Calculated properties

When Sc2Ge2Te5 (P-3m1) (-2.4% biaxial strain in the (0001) plane) is calculated with rev-vdW-DF2, the calculated band gap is 0.4 eV. We ran GGA-PBEsol on IrNiGeSi (Pm) and found that its density of states within about 0.2 eV of the Fermi level is 0.342 states/eV per atom. When α-Si3N4 (P31c) (+3% biaxial strain in the (0001) plane, other dimensions held) is calculated with r²SCAN0, the calculated smallest direct gap is 6.739 eV. As measured, unstrained Si3N4 (P31c) has an optical gap of 5.6 eV (powder, diffuse reflectance edge). When MnSb2Se4 (C2/m) (spins ferromagnetic) is calculated with r²SCAN, the largest spin moment on one atom is 4.396 μB. We ran GGA-PBEsol on In2GaP3 (P3m1) (+1.5% biaxial strain in the (0001) plane, other dimensions held) and found that its mean electron effective mass is 0.06 m_e. We ran DFT-LDA on Ge3Si3N8 (C2) (+3% shear strain between [010] and [001]) and found that its energy relative to the unstrained cell is 5.210 meV/atom and its shear stress is 5.441 GPa. When clinoenstatite (MgSiO3) is calculated with GGA-PBE, the lattice constant a is 9.471 Å, the lattice constant b is 8.947 Å, the lattice constant c is 5.238 Å, the density is 3.083 g/cm³, the mean distance to the nearest neighbour is 1.709 Å and the β of the conventional cell is 102.9 °. When MgSiO3 (P21/c) is measured, a = 9.607, b = 8.815, c = 5.169 Å (299 K, X-ray powder diffraction, on the paper's own axes) and the density is 3.19 g/cm³ (clinoenstatite, specific gravity). We ran DFT-LDA on CuAg3Cl2Br2 (R-3m) (at 1 GPa) and found that its calculated smallest direct gap is 0.387 eV. When FePd (P-6m2) is calculated with EAM (force field) (remark: without LO-TO splitting), the highest zone-center phonon frequency is 240 cm-1. When Sc3AlN4 (P-43m) (+0.75% uniaxial strain along [110]) is calculated with B3LYP, the calculated smallest direct gap is 4.085 eV. When tetragonal TiBaO3 (P4mm) (+0.75% biaxial strain in the (001) plane) is calculated with PET-MAD-S 1.6 (machine-learned potential), the energy relative to the unstrained cell is 1.305 meV/atom and the mean in-plane stress, positive in tension is 2.155 GPa. When Cu3Ti4YO12 (Im-3) is calculated with GGA-PBE, the volume is 10 Å³/atom.